cubic Zn2IrTa (F-43m, cubic) was studied in r2SCAN+SOC, where its volume per atom equals 14.8 Å³/atom. Fe5Al3 (Cmmm) was studied in PET-OMat-S (machine-learned potential), where its volume per atom equals 11.6 Å³/atom. monoclinic Ti2Zr2C3 (C2/m, monoclinic) was studied in PET-OMat-S (machine-learned potential), where its volume per atom equals 13.4 Å³/atom. Within HSE, MgPbP2 (I-42d) is found to have a volume per atom of 26.2 Å³/atom. Within HSE, monoclinic Al4Ga3InSb8 (C2, monoclinic) is found to have a volume per atom of 29.9 Å³/atom. tetragonal Al4Ni3Co3Ta2 (I4/mmm, tetragonal) was studied in N12, where its volume per atom equals 12.2 Å³/atom. triclinic Hg2CdZn2Se2Te3 (P1, triclinic) was studied in PET-MAD-S 1.6+D3(BJ) (machine-learned potential), where its volume per atom equals 29.5 Å³/atom. orthorhombic CoFe5Hf6 (Immm, orthorhombic) was studied in r²SCAN, where its volume per atom equals 15.4 Å³/atom. Experiment gives PtS2 (P-3m1) a volume of 18.26 Å³/atom (diffraction). Within PET-OMat-S+D3(BJ) (machine-learned potential), hexagonal platinum disulphide (P63mc, hexagonal) is found to have a volume per atom of 18.3 Å³/atom. orthorhombic Hg6CdSeTe6 (Imm2, orthorhombic) was studied in r²SCAN, where its volume per atom equals 34.5 Å³/atom. monoclinic AuNa5Cl4 (C2/m, monoclinic) was studied in SOGGA, where its volume per atom equals 22.7 Å³/atom. Within PET-OMAD-S (machine-learned potential), hexagonal Zr2N2Se (P63/mmc, hexagonal) is found to have a volume per atom of 14.9 Å³/atom.